Formula	Symmetry	System	lab value	Functional	Remark	Result
ZrCaN2	I4_1/amd	-	-	DFT-PBE	-	density 4.98 g/cm³; energy above competing phases 85 meV/atom; cohesive energy 6.09 eV/atom; states at Fermi level 0.00 per eV per atom
Rb2SiI6	Fm-3m	-	-	HSE06 with spin-orbit coupling	-	excess of the least direct gap over the band gap by HSE06 with spin-orbit coupling 0.00 eV; narrowing of HSE06's band gap by spin-orbit coupling 0.12 eV
AgKTe	P6_3/mmc	-	-	DFT-r2SCAN	-	energy of formation -0.77 eV per atom
MnCu3Se2S2	Cmm2	-	-	DFT-r2SCAN	-	spin polarisation of a current along its best direction 0.0 %; largest altermagnetic splitting 0.00 eV; mean altermagnetic splitting 0.000 eV
BeSO4	Pc	-	-	GW (G0W0@r²SCAN)	-	calculated band gap 10.80 eV
Ni2SbTe	P-6m2	-	-	DFT-r2SCAN	-	density 8.60 g/cm³; energy above competing phases 36 meV/atom; cohesive energy 3.73 eV/atom; states at Fermi level 0.59 per eV per atom
SnLiCsAs2	I-4m2	-	-	DFT-r2SCAN	-	net moment 0.00 μB per atom
Na2PbC2O6	R-3	-	-	DFT-r2SCAN	-	shear modulus 23.6 GPa; Young's modulus 62 GPa
Fe4O5	Cmcm	-	volume 9.94 Å³/atom (diffraction)	PBE+U	-	volume 10.4 Å³ per atom
Lu3H3Te2Se	P3m1	-	-	DFT-HSE06	-	calculated band gap 2.38 eV
InCdHg4Ba2	R-3m	-	-	DFT-r2SCAN	-	volume 29.2 Å³ per atom
Ce2C3N6	C2/m	-	-	r²SCAN+rVV10	-	density 4.21 g/cm³; energy above competing phases -81 meV/atom; cohesive energy 6.41 eV/atom
MnCr2O5	C2/c	-	-	r²SCAN+U	-	net moment 0.00 μB per atom
(001) MgBaSi surface	P4/nmm	-	-	DFT-PBE	-	surface energy 0.25 J/m²
Rb3CdF5	P4/mmm	-	-	DFT-HSE06	-	calculated band gap 5.83 eV
FeBr3	R-3c	-	-	r²SCAN+rVV10	-	volume 25.1 Å³ per atom
Ba2LuOsO6	Fm-3m	-	-	DFT-r2SCAN	-	energy of formation -2.78 eV per atom
pyrite-type TiO2	-	-	TiO2 (phase not stated): density 4.26 g/cm³ (theoretical density), cohesive energy 6.59 eV per atom (total bonding energy per mole of formula units)	DFT-r2SCAN	-	density 4.63 g/cm³; energy above competing phases 225 meV/atom; cohesive energy 6.56 eV/atom
MoNaNF3	Cc	-	-	DFT-r2SCAN	-	calculated band gap 2.28 eV
CdMgLi2As2	P-4m2	-	-	DFT-r2SCAN	-	energy of formation -0.74 eV per atom
MgBe2B2N4	P4/m	-	-	DFT-PBE	-	density 3.11 g/cm³; energy above competing phases 316 meV/atom; cohesive energy 5.54 eV/atom
MoLu3Sm3Te2	Amm2	-	-	PBEsol with Hubbard-I f levels	-	calculated gap in the Hubbard-I limit, where it is zero or a 4f level sets it 0.0 eV
AlSbO4	Cmmm	-	-	DFT-PBE	-	volume 10.6 Å³ per atom
TaLaBa2O6	P2_1/c	-	-	DFT-r2SCAN	-	calculated band gap 4.13 eV
ThCuRbTe3	Cmcm	gap: HSE06, wavelength: 589, thickness: 500	-	r²SCAN+rVV10	-	calculated Kane energy of the transition across the least direct gap 0.10 eV
Ni3Co2Pr	Pmma	-	-	DFT-r2SCAN	4f moments left out	net moment 0.72 μB per atom
Gd2RbAsS2	P6_3/mmc	-	-	DFT-PBE	-	energy of formation -1.71 eV per atom
Cl6O4F8	P-1	-	-	diffusion Monte Carlo on cohesion (with LDA's fixed nodes)	-	cohesive energy by diffusion Monte Carlo 1.63 eV per atom
Be3Na2KSb3	P-62m	-	-	HSEsol	-	energy of formation -0.25 eV per atom
LiScZr2Se6	P-31m	start: r²SCAN	-	G0W0@r²SCAN	-	least direct gap by G0W0 from r2SCAN 2.36 eV; excess of the least direct gap over the band gap by G0W0 from r2SCAN 0.81 eV
MnGeTe2	R-3m	-	-	r²SCAN+rVV10	-	largest atomic moment 4.39 μB; magnetisation 0.00 T; lead of parallel spins over the best other order -34 meV per magnetic atom
Ta2SrO6	P4/mmm	-	Ta2SrO6 (orthorhombic, Pnma): band gap 4.4 eV	DFT-r2SCAN	-	calculated least direct gap 3.25 eV